- tetragonal intermetallic Ti₃Pt₄ (I4/mmm, tetragonal), -0.8% uniaxial strain along [100]: MEAM (force field) average volume per atom 16 Å3/atom
- orthorhombic intermetallic CoRh₃Fe₂Ga₂ (Fmmm, orthorhombic): PBEsol average volume per atom 13 Å3/atom
- tetragonal intermetallic ScPt₂Ga (P4/mmm, tetragonal): rev-vdW-DF2 average volume per atom 16 Å3/atom
- TiPt2Se5Te (Cm): rVV10 average volume per atom 24 Å3/atom
- monoclinic aluminum gallium sulfide (AlGaS₃) (Cc, monoclinic): WC average volume per atom 21 Å3/atom
- orthorhombic CaScPO (Pmma, orthorhombic): r²SCAN average volume per atom 20 Å3/atom
- stannite-type CZGeSe, -2% biaxial strain in the (001) plane: HISS average volume per atom 21 Å3/atom [expt.: unstrained Cu2ZnGeSe4 (I-42m): volume 21.73 Å³/atom (diffraction)]
- monoclinic magnesium molybdate (C2/c, monoclinic): PBEsol average volume per atom 11 Å3/atom [expt.: MgMoO4 (C2/m): volume 13.23 Å³/atom (293 K, diffraction)]